Simulation summary

When hexagonal WS2 (tungsten sulfide) in P63/mmc ((0001) plane strained biaxially by +3%) is calculated with GW (G0W0 from PBE), the calculated band-gap energy is 1.11 eV. In the lab, unstrained WS2 (P63/mmc) shows a band gap of 1.4 eV (indirect, bulk).
When monoclinic Cs2RbNiF6 (cesium rubidium nickel fluoride) in C2/m is calculated with PBE+U, the net spin moment is 0.30 μB per atom.
We ran PET-OMat-S (machine-learned potential) on A15 V3Au and found that its formation enthalpy is -0.06 eV/atom.
We ran GW (G0W0 from PBE) on orthorhombic SnHfO4 (tin hafnium oxide) in Cmmm (at the lattice parameters of SnGeO4) and found that its calculated band-gap energy is 4.88 eV.
We ran PBEsol on Zn2InAl3O8 in R-3m and found that its cell volume per atom is 10.3 Å3/atom.
When orthorhombic CrTaO2S2 in Cmmm (at the lattice parameters of CrVO2S2) is calculated with LDA, the net spin moment is 0.45 μB per atom.
We ran PBE on trigonal SrMg2CaH8 (strontium magnesium calcium hydride) in P-3m1 and found that its formation enthalpy is -0.21 eV/atom.
We ran PBEsol on orthorhombic Pd-Ni-Ga compound Pd2NiGa in Pmm2 and found that its density of states within about 0.2 eV of the Fermi energy is 0.753 states/eV per atom and its average Fermi velocity is 2.723 10⁵ m/s.
When cubic Li-Ag-Cd compound LiAg2Cd in Fm-3m is calculated with PBE, the formation enthalpy is -0.18 eV/atom.
We ran PW91 on a two-dimensional crystal of ordered SnS1.25Se0.75 (remark: doubtful) and found that its electron affinity χ is 5.12 eV.
We ran r2SCAN on tetragonal Li2ScInO4 (lithium scandium indium oxide) in I-4m2 and found that its cell volume per atom is 10.5 Å3/atom.
When Co5Cu in P-62m (+1.2% uniaxial strain along [1-100]) is calculated with MEAM (force field), the cell volume per atom is 11.3 Å3/atom.
We ran PET-OMAD-S (machine-learned potential) on TiSiC2 in R3m (+3.6% uniaxial strain along [0001]) and found that its cell volume per atom is 11.9 Å3/atom.
We ran PBE on orthorhombic V2HfTa2C5 (vanadium hafnium tantalum carbide) in Immm ((010) plane strained biaxially by +0.8%) (remark: doubtful: the k-mesh, or the interpolation on it, may be too coarse) and found that its density of states within about 0.2 eV of the Fermi energy is 0.379 states/eV per atom.
When tetragonal Sn2SrCaTi4O12 in I4/mmm is calculated with LDA, the calculated band-gap energy is 1.30 eV.
We ran rev-vdW-DF2 on monoclinic Sn2Ge2SSe3 in Pm (+2.4% (001) biaxial strain, out-of-plane dimension fixed) and found that its hole conductivity effective mass (directional harmonic mean) is 0.287 m₀, its energy relative to the unstrained structure is 6.915 meV/atom and its mean in-plane stress σ_∥ (positive = tensile) is 1.831 GPa.
When monoclinic KAlVO4 (potassium aluminum vanadium oxide) in Cm is calculated with PBE+U, the largest atomic spin magnetic moment is 0.950 Bohr magnetons.
When trigonal CaMn2SbBi in P3m1 is calculated with r2SCAN, the net spin moment is 0.00 μB per atom.
When a sheet of CaZnCl4 is calculated with HSEsol, the calculated band-gap energy is 5.74 eV.
When hcp Zn in P63/mmc is calculated with PBE (remark: without LO-TO splitting), the top zone-centre optical mode is 155 cm^-1. As measured, Zn (P63/mmc) has a highest zone-centre phonon of 4.57 THz (hcp, 80 K, Γ3+ mode).
When trigonal LuScF6 (lutetium scandium fluoride) in P-3m1 is calculated with PBE, the formation enthalpy is -3.97 eV/atom.
When orthorhombic ScPb2TaO6 (scandium lead tantalum oxide) in Amm2 is calculated with PBEsol, the unit-cell edge length a is 8.086 Å, the b lattice parameter is 5.762 Å, the unit-cell parameter c is 5.839 Å, the ρ is 8.989 g/cm³, the nearest-neighbor distance averaged over all atoms is 2.040 Å and the shortest bond length from Sc to its first coordination sphere is 2.001 Å.
We ran r2SCAN on cubic ZrCoP (zirconium cobalt phosphide) in F-43m and found that its bulk modulus is 179 GPa.
We ran LDA+U on hexagonal Gd-Ni compound GdNi5 in P6/mmm (under uniaxial strain of +1.5% in the [11-20] direction) and found that its net spin moment is 0.99 μB per atom. Measurements on unstrained GdNi5 (CaCu5 type, P6/mmm) find a saturation moment per atom of 1.02 μB (1.4 K).
We ran PBEsol on cubic Fe-Ir-Mn compound FeIrMn2 in Fm-3m (under uniaxial strain of +1% in the [001] direction) and found that its net spin moment is 1.76 μB per atom.
When MgLa4Co in F-43m is calculated with PBE, the largest atomic spin magnetic moment is 0.000 Bohr magnetons.
When hexagonal La-Sn compound La5Sn3 in P63/mcm ((10-10) plane strained biaxially by +2%) is calculated with MACE-MPA-0 (machine-learned potential), the energy relative to the unstrained structure is 4.816 meV/atom and the mean in-plane stress σ_∥ (positive = tensile) is 1.239 GPa.
We ran PBEsol on Sn2GeSi3N8 in Pm (-2% biaxial strain in the (001) plane) and found that its energy relative to the unstrained structure is 10.16 meV/atom and its mean in-plane stress σ_∥ (positive = tensile) is -6.441 GPa.
We ran Stillinger-Weber (force field) on rhombohedral HgCdSTe in R3m and found that its bulk modulus is 51 GPa.
When rhombohedral GaAl2B2N5 in R3m (under uniaxial strain of -3.6% in the [0001] direction) is calculated with PBE, the ε_s is 11.4.
When orthorhombic Au-Ag-Ga compound AuAgGa4 in Pmn21 ((010) plane strained biaxially by -0.8%) is calculated with PET-OMAD-S (machine-learned potential) (remark: doubtful: it relaxed to a cell whose proportions differ from the given one's by over 8%), the energy relative to the unstrained structure is 0.528 meV/atom and the mean in-plane stress σ_∥ (positive = tensile) is -0.574 GPa.
We ran rigid-ion Morse (force field) on rhombohedral Fe2O3 (iron oxide) in R-3c and found that its cell volume per atom is 9.5 Å3/atom. As measured, it has a volume of 10.09 Å³/atom (diffraction).